| Formula | Space group | System | Functional | Remark | Result | measured |
|---|---|---|---|---|---|---|
| IrO3Sr | Cmcm | - | hybrid DFT (HSE06) | - | theoretical E_gap 0.00 eV | IrO3Sr (Pnma): band gap 0 eV (a metal, no gap) |
| CoNiSi3Ta | R3m | - | DFT (PBEsol) | - | cell volume per atom 13.8 A^3/atom | - |
| BaLa2Fe | R3m | - | PBEsol+DMFT | - | max. long-lived d moment (PM state) 0.692 μB; largest equal-time local magnetic moment of any d shell 1.847 μB; quasiparticle mass enhancement 1/Z 1.320 | - |
| AuCaCuSn2 | P2/c | 2/2 SL | r2SCAN+D3(BJ) | - | cell volume per atom 22.4 A^3/atom | - |
| AgAuGa2S4 | P222_1 | 2/2 SL | PET-MAD-S 1.6 (machine-learned potential) | - | heat of formation -0.56 eV per atom | - |
| CoZr2 | I4/mmm | - | PBEsol+DMFT | - | max. long-lived d moment (PM state) 0.668 μB; largest equal-time local magnetic moment of any d shell 1.536 μB; quasiparticle mass enhancement 1/Z 1.722 | - |
| Al2Ni | Fm-3m | - | SCAN+rVV10 | - | cell volume per atom 14.6 A^3/atom | - |
| Fe3Co2Ir2Cu | P4mm | 1 + 1 superlattice | DFT-LDA | doubtful: it includes the strain energy of another functional's geometry | heat of formation 0.08 eV per atom | - |
| AuCaCoGeSi | Imm2 | 1/1 SL | PET-OMat-S (machine-learned potential) | - | ΘD (elastic) 296.1 K | - |
| CoGeLaP | P4/nmm | - | PET-OMat-S (machine-learned potential) | - | c44 37.87 GPa; maximum zone-centre phonon frequency ω_max of the modelled cell 341.8 cm⁻¹; Poisson's ratio (Voigt–Reuss–Hill average) 0.251; speed of sound (longitudinal, polycrystalline) 4.887 km s⁻¹; transverse sound velocity vt of the polycrystalline aggregate 2.816 km s⁻¹; ΘD (elastic) 344.4 K | - |
| Fe3Ni3C2 | P321 | 1 + 1 superlattice | DFT (PBEsol) | - | spectral reflectance at 589 nm 54.42 %; index of refraction n for 193 nm light 1.375 | - |
| CsCl-type RuV | - | - | SevenNet-l3i5 (machine-learned potential) | - | heat of formation -0.23 eV per atom | - |
| CdCo2CuFe2GaNi | Pmm2 | 1/1 SL | DFT (PBEsol) | - | magnetic moment per atom 1.02 μB/atom | - |
| Ge3Si3Y2 | C2/m | 2/2 SL | hybrid DFT (HSE06) | - | theoretical E_gap 0.00 eV | - |
| AgPtCu2 | P2/c | 2 + 2 superlattice | EAM (force field) | - | incompressibility 129 GPa | - |
| MnPtNi6 | P4/mmm | 1 + 1 superlattice | PET-OMat-S (machine-learned potential) | - | cell volume per atom 11.7 A^3/atom | - |